First-principles data

Calculations on Cd2SSe [P-4m2] (uniaxially strained by +1% along [100]) with PBE yield an E(ε) − E(0) of 0.311 meV per atom and a σ (uniaxial, tension positive) of 0.452 GPa.
Calculations on In2Zn3S6 [P3m1] with PBE+D3 (remark: doubtful: the gap is so narrow that the bands may be crossed or inverted) yield a calculated minimum vertical band gap of 0.092 eV. Experimentally, In2Zn3S6 (P3m1) has a band gap of 2.8 eV (optical absorption).